We ran PET-MAD-S 1.6 (machine-learned potential) on AuAg₈ in I4/mmm and found that its formation energy per atom is 0.0 eV atom⁻¹.
When CdAuSb in P6₃mc (fixed MgAuSb cell) is calculated with PBEsol, the density of states within about 0.2 eV of the Fermi energy is 0.334 states/eV per atom.
When NbCr5 in Cmmm is calculated with mBEEF, the calculated VBM–CBM gap is 0.0 eV.
When SrRuO₃ in P2₁/m is calculated with HSEsol (remark: doubtful), the conduction-band effective mass is 3.47 m_0.
When Sn₄Se₃SC₄N₄F₄ in Pm (biaxially strained by +1.5% in the (001) plane, cell otherwise fixed) is calculated with GW (G0W0@PBEsol), the calculated VBM–CBM gap is 3.9 eV.
We ran HSE06+D3 on C₁₄H₁₀Br₂ in P2₁/c and found that its shortest Br nearest-neighbour distance is 1.904 angstrom and its longest Br–neighbour distance in the first coordination sphere is 1.904 angstrom.
When ZrCu₆Al in P4/mmm is calculated with PBEsol, the bulk modulus B is 145 GPa.
We ran PET-OMat-S (machine-learned potential) on Cs₂Li₄WO₆ in P3̄m1 and found that its lowest zone-centre optic mode frequency (negative when imaginary) is -92.51 cm-1.
We ran r2SCAN on alpha-Ta₂C and found that its lattice parameter along the a axis is 3.114 angstrom, its c-axis lattice parameter is 4.945 angstrom, its theoretical density is 14.95 g/cc, its average nearest-neighbor distance is 2.192 angstrom, its shortest C nearest-neighbour distance is 2.192 angstrom and its longest C–neighbour distance in the first coordination sphere is 2.192 angstrom. Experiment gives it a = 3.105, c = 4.944 Å (hcp) and a density of 14.9 g/cm³ (X-ray density).
We ran HSE06 on AlB₂ in P6/mmm and found that its density of states within about 0.2 eV of the Fermi energy is 0.107 states/eV per atom.
We ran PBEsol on Cd₄ZnS₅ in R3m and found that its volume is 24 A^3/atom.
When Si-III (uniaxially strained by +1.2% along [001]) is calculated with HISS, the volume is 18 A^3/atom. When unstrained Si (Ia-3) is measured, the volume is 18.26 Å³/atom (diffraction).
When ZrTaGeSn in P3m1 is calculated with OFR2, the formation energy per atom is -0.3 eV atom⁻¹.
We ran PBEsol on CrNi₆Sn in P4/mmm (+2% [001] uniaxial strain, lateral dimensions fixed) and found that its strain energy is 3.884 meV per atom and its stress along the uniaxial loading direction (positive for tension) is 5.390 GPa.
We ran r2SCAN on K₅PdAgO₂ in P4/mmm (uniaxially strained by -1% along [001]) and found that its calculated lowest direct bandgap is 0.280 eV.
We ran optB88-vdW on Mo₂VReS₈ in Imm2 (under biaxial strain of +1.2% in the (010) plane) and found that its directionally averaged hole effective mass (harmonic mean) is 0.805 m_0.
We ran PBEsol on CuInSn₂O₆ in R3 (+2% [112̄0] uniaxial strain, lateral dimensions fixed) (remark: doubtful: the average over energy may be far from the value at the Fermi level itself, and can even change the other way) and found that its density of states within about 0.2 eV of the Fermi energy is 0.689 states/eV per atom.
When Li₂HgGeTe₂S₂ in C2 is calculated with HSE06, the calculated VBM–CBM gap is 1.9 eV.
We ran r2SCAN on Hf₂TaCo₉ in R3̄m (remark: doubtful: a missing or small moment may come from starting with too little spin, or none) and found that its formation energy per atom is 0.0 eV atom⁻¹.
We ran r2SCAN on Ta3Ni in Pm-3n and found that its GH is 102.6 GPa, its Young's modulus E in the Hill approximation is 265.9 GPa, its C11 is 429.9 GPa, its C12 is 110.4 GPa, its C44 is 75.72 GPa and its Poisson's ratio νH in the Hill approximation is 0.296.
When Y₃RuSn₃Ge₂ in P6̄2m is calculated with PBEsol, the lowest zone-centre optic mode frequency (negative when imaginary) is 86.16 cm-1.
When Fe2MnB2 in P4/mbm is calculated with HSE06, the density of states within about 0.2 eV of the Fermi energy is 0.193 states/eV per atom, the spin polarization P close to the Fermi level is 33.16 % and the highest spin magnetic moment among all atomic sites is 3.268 μB.
We ran r2SCAN on Sc₆ZrSnO₂ in Cm and found that its Debye characteristic temperature from elastic data is 374.4 K.
When Ni₄Cd₃Al in I4/mmm is calculated with MACE-MPA-0 (machine-learned potential), the lowest zone-centre optic mode frequency (negative when imaginary) is 73.63 cm-1.